Calculations on AuAgCu6In4 [P3m1] with mBEEF yield a mean atomic volume of 15.8 Å³/atom.
With r2SCAN, we obtain for trigonal AlBaIrO6 [P-31c, #163] a mean atomic volume of 14.2 Å³/atom.
Calculations on L10 CoPt ((001)-plane biaxial strain: +3%) with MEAM (force field) yield a mean atomic volume of 13.8 Å³/atom. Experimentally, unstrained CoPt (P4/mmm) has a volume of 13.34 Å³/atom (diffraction).
With PBEsol, we obtain for trigonal Co6Ge4Pt [P3m1, #156] ((0001)-plane biaxial strain: +3%) a mean atomic volume of 13.1 Å³/atom.
With PBEsol, we obtain for monoclinic Al2Hf2O7 [C2/m, #12] a mean atomic volume of 12.1 Å³/atom.
Calculations on AgCu7 [P2/m] with PET-OMat-S (machine-learned potential) yield a mean atomic volume of 12.6 Å³/atom.
With MACE-MPA-0 (machine-learned potential), we obtain for rhombohedral GeHfO3 [R3m, #160] a mean atomic volume of 14.6 Å³/atom.
Calculations on Ni [Fm-3m] with MACE-MPA-0 (machine-learned potential) yield a mean atomic volume of 10.9 Å³/atom. Experiment gives it a volume of 10.94 Å³/atom (293 K, diffraction).
With r2SCAN, we obtain for chalcopyrite silver aluminium diselenide a mean atomic volume of 24.6 Å³/atom. When it is measured, the volume is 23.83 Å³/atom (diffraction).
Calculations on Au3In2 [R-3m] with r²SCAN-L yield a mean atomic volume of 22.9 Å³/atom.
With r2SCAN, we obtain for orthorhombic Ce2Fe3Ge9La [Fmm2, #42] ((001)-plane biaxial strain: +1%) a mean atomic volume of 18.4 Å³/atom.
Calculations on cubic Mn2Zr [Fd-3m, #227] with PBEsol yield a mean atomic volume of 13.8 Å³/atom.
Calculations on triclinic C30H12O4 [P-1, #2] (at a pressure of 8 GPa) with r²SCAN+D3(BJ) yield a mean atomic volume of 7.5 Å³/atom. Experiment gives C30H12O4 (P-1) at ambient pressure a volume of 9.64 Å³/atom (100 K, diffraction).
With PBEsol, we obtain for Fe2Pt5Ni2Si [P4/mmm] a mean atomic volume of 13.2 Å³/atom.
Calculations on tetragonal FeGe2HfMn [I-4m2, #119] with HSE06 (remark: doubtful) yield a mean atomic volume of 16.0 Å³/atom.
Calculations on cubic HgIr7 [Fm-3m, #225] ((111)-plane biaxial strain: -1.5%) with MS2 yield a mean atomic volume of 14.3 Å³/atom.
With PBEsol, we obtain for monoclinic Co2ScTi4Y [Pm, #6] a mean atomic volume of 17.1 Å³/atom.
With MACE-MPA-0 (machine-learned potential), we obtain for trigonal Bi2CdO6 [P-31m, #162] a mean atomic volume of 14.8 Å³/atom. In experiments on Bi2CdO6 (P321), the volume is 13.93 Å³/atom (diffraction).
Calculations on Ni2AgAuSe8 [C2/m] with r2SCAN yield a mean atomic volume of 21.2 Å³/atom.
Calculations on simple hexagonal elemental silicon [P6/mmm, #191] with HSE06 yield a mean atomic volume of 14.8 Å³/atom. When Si (Fd-3m) is measured, the volume is 20.02 Å³/atom (diffraction).
Calculations on tetragonal Al3Ni4 [I4/mmm, #139] with PET-OMat-S (machine-learned potential) yield a mean atomic volume of 12.2 Å³/atom.
With PET-OMAD-S (machine-learned potential), we obtain for tetragonal Br2GeI2Rb2 [I4/mmm, #139] a mean atomic volume of 38.3 Å³/atom.
Calculations on tetragonal Ge2Ni2Np [P4/mmm, #123] (+0.5% uniaxial deformation along [001]) with r2SCAN yield a mean atomic volume of 16.2 Å³/atom.
Calculations on orthorhombic InO3P [Pnma, #62] with PBEsol yield a mean atomic volume of 12.1 Å³/atom.